{"formula": "BiIn3PAs3", "sg": "Amm2", "xc": "PET-MAD-S 1.6 (machine-learned potential)", "incompressibility [GPa]": 52}
{"formula": "ordered CsCl₀.₅Br₀.₅", "sg": "P4/mmm", "case": "biaxially strained by +3.6% in the (001) plane", "xc": "GW (G0W0@LDA)", "theoretical Eg^dir [eV]": 6.861}
{"formula": "T-phase silver niobium oxide", "case": "biaxially strained by +1% in the (001) plane", "xc": "MACE-MPA-0 (machine-learned potential)", "average volume per atom [Å^3/atom]": 12.9, "measured": "unstrained AgNbO3 (Pbcm): volume = 12.15 Å³/atom (292 K, diffraction)"}
{"formula": "Hf2GeSiO8", "sg": "Pmmm", "xc": "DFT-LDA", "direction-averaged hole mass mh (harmonic mean) [m_0]": 2.070}
{"formula": "Fe4Co3Pt", "sg": "Cmmm", "case": "+1% uniaxial strain along [010]", "xc": "DFT (PBE)", "cell length a [Å]": 5.810, "unit-cell parameter b [Å]": 11.72, "cell parameter along the c axis [Å]": 2.858, "theoretical density [g/cm3]": 10.15, "mean distance to the closest neighbouring atom [Å]": 2.478, "d_min(Co–first shell) [Å]": 2.451}
{"formula": "PtZnAl₂", "sg": "P3̄m1", "xc": "DFT (PBEsol)", "theoretical energy band gap [eV]": 0.00}
{"formula": "YFeCo₃B", "sg": "P6/mmm", "xc": "DFT (PBE)", "largest atomic spin magnetic moment [Bohr magnetons]": 2.630, "measured": "ordered moment = 1.9 μB (for Fe, 300 K, 2c site, neutron diffraction)"}
{"formula": "RbAgI2", "sg": "P-3m1", "case": "at 1 GPa", "xc": "WC", "wavenumber of the lowest-lying optical phonon at the Brillouin zone centre (negative if imaginary) [cm-1]": 61.37}